We ran r²SCAN on ZrNbB₄ [Pmmm, #47] (SL with (m, n) = (1, 1)) and found that its near-Fermi-level density of states (DOS, window half-width ≈ 0.4 eV) is 0.249 states/eV per atom, its direction-averaged Drude plasma frequency is 6.447 eV and its orientation-averaged ρλ product is 9.993 10⁻¹⁶ Ω m². When Y₃AsTe₂ [P-3m1, #164] is calculated with PET-OMat-S (machine-learned potential), the bulk modulus B is 64 GPa. We ran r²SCAN on CsNaOsO₄ [I-4, #82] ((100) biaxial strain, ε = -1%) and found that its ε(0) is 4.4. When BaPt₃P [P4mm, #99] (keeping the SrPt₃P lattice) is calculated with vdW-DF2, the theoretical band gap is 0.00 eV. We ran PET-OMAD-S (machine-learned potential) on NbCu₂Ag [P4/mmm, #123] and found that its softest optical mode frequency at q = 0 (negative if unstable) is 103.1 1/cm. When hcp indium [P6₃/mmc, #194] is calculated with HISS (remark: without LO-TO splitting), the maximum zone-center phonon frequency (no LO-TO splitting) is 116 1/cm. When Cu2Ga2SeS3 [C2] is calculated with r²SCAN, the formation energy from the elements is -0.69 eV atom⁻¹. We ran HSE06 on Al₄BN₅ [R3m, #160] and found that its formation energy from the elements is -1.23 eV atom⁻¹. When dinickel silicide [Fm-3m, #225] (keeping the Ir₂Si lattice) is calculated with HSEsol, the theoretical band gap is 0.00 eV. In the lab, unstrained Ni2Si (Pnma) shows a band gap of 0 eV (metallic, no gap). When Ba₂IrCu [R3m, #160] ((0001) biaxial strain, ε = -1.5%) is calculated with r²SCAN, the unit cell dimension a is 4.323 angstrom, the cell length c is 25.58 angstrom, the crystal density is 6.382 g/cc, the nearest-neighbor distance averaged over all atoms is 2.864 angstrom, the min. Cu–1NN distance is 2.496 angstrom and the maximum distance from Cu to its first-shell neighbors is 2.496 angstrom. We ran r²SCAN on MnFe₂Al₃ [P4/mmm, #123] (under 12 GPa) and found that its magnetic moment per atom is 0.54 μB/atom. When PtN₂O₂ [R-3m, #166] (under 3 GPa) is calculated with rVV10, the atomic volume is 12.8 Å^3/atom. We ran HSE06 on Rb₂CdSnCl₆ [R-3, #148] and found that its atomic volume is 30.9 Å^3/atom. We ran HSE03 on CsSn₄Bi₃ [P4/mmm, #123] and found that its near-Fermi-level density of states (DOS, window half-width ≈ 0.2 eV) is 0.382 states/eV per atom. When LiTiRhSi [F-43m] is calculated with LDA, the theoretical direct gap Eg,dir is 1.625 eV. When rucklidgeite (PbBi₂Te₄) [R-3m, #166] is calculated with r2SCAN+rVV10, the formation energy from the elements is -0.33 eV atom⁻¹. Experiment gives it a formation enthalpy of -150 kJ/mol. We ran rVV10 on MgNbI₄ [R-3m, #166] and found that its near-Fermi-level density of states (DOS, window half-width ≈ 0.2 eV) is 0.508 states/eV per atom, its Hill-averaged shear modulus GH is 12.52 GPa, its Young's modulus (Voigt–Reuss–Hill average) is 31.96 GPa, its C11 is 53.07 GPa, its C12 is 14.92 GPa and its C13 is 12.30 GPa. We ran GGA-PBEsol on Ce₂O₂S [P-3m1, #164] and found that its unit cell dimension a is 3.900 angstrom, its cell length c is 6.685 angstrom, its crystal density is 6.493 g/cc and its nearest-neighbor distance averaged over all atoms is 2.452 angstrom. Measurements on it find a = 4.004, c = 6.872 Å (A-type rare earth oxide) and a density of 5990 kg/m³, or 5.99 g/cm³. When Ge₄TeSe₃ [R3m, #160] is calculated with LDA, the bulk modulus B is 49 GPa. Experiment gives Ge4TeSe3 (alloy, P63mc) a bulk modulus of 20 GPa (synchrotron powder XRD in a diamond anvil cell). When PbVO₂H [P4/mmm, #123] (keeping the BaVO₂H lattice) is calculated with SevenNet-l3i5 (machine-learned potential) (remark: without LO-TO splitting), the maximum zone-center phonon frequency (no LO-TO splitting) is 438 1/cm. When AgAlSiO₄ [I-4, #82] is calculated with PET-OMAD-S (machine-learned potential), the Hill-averaged shear modulus GH is 31.40 GPa, the Young's modulus (Voigt–Reuss–Hill average) is 83.13 GPa, the C11 is 120.3 GPa, the C12 is 57.76 GPa, the C13 is 63.27 GPa and the C33 is 100.5 GPa. When K₂CdSiS₃Te [Cm, #8] (keeping the Ag₂CdSiS₃Te lattice) is calculated with LDA, the theoretical band gap is 1.13 eV. When BaSr₅Se₃Te₃ [Cm, #8] is calculated with r2SCAN+rVV10, the reciprocal of the direction-averaged inverse hole effective mass is 0.443 m0 and the E_mix (ref. Ba₂SeTe and Sr₂SeTe, both R-3m) is 7.702 meV/atom. We ran N12 on ScAsSe₃ [P2₁/m, #11] and found that its theoretical band gap is 0.78 eV. We ran r2SCAN+rVV10 on Mo3Pb [Pm-3n] and found that its theoretical band gap is 0.00 eV. When CdZn₃Te₄ [P-43m, #215] is calculated with PET-OMat-S (machine-learned potential), the softest optical mode frequency at q = 0 (negative if unstable) is 42.07 1/cm. When CuAl2-type In2Cu [I4/mcm] is calculated with vdW-DF-C09, the atomic volume is 19.5 Å^3/atom. We ran HSE06+D3(BJ) on tetradymite-type Sb₂SeTe₂ ([1-100], [0001] shear strain component = +6.75%) and found that its energy relative to the unstrained structure is 10.85 meV/atom and its shearing stress (τ) is 1.355 GPa. We ran PET-OMat-S+D3(BJ) (machine-learned potential) on zirconium trisulfide [P2₁/m, #11] (uniaxial strain ε = +2% along [100]) and found that its softest optical mode frequency at q = 0 (negative if unstable) is 74.22 1/cm. We ran GGA-PBEsol on BaIr [R-3m, #166] (remark: without LO-TO splitting) and found that its maximum zone-center phonon frequency (no LO-TO splitting) is 125 1/cm. When Ga2AlPAs2 [Imm2] is calculated with GGA-PBEsol (remark: without LO-TO splitting), the maximum zone-center phonon frequency (no LO-TO splitting) is 415 1/cm. We ran B3LYP on CaH₄O₂Br₂ [C2/m, #12] and found that its softest optical mode frequency at q = 0 (negative if unstable) is 38.05 1/cm.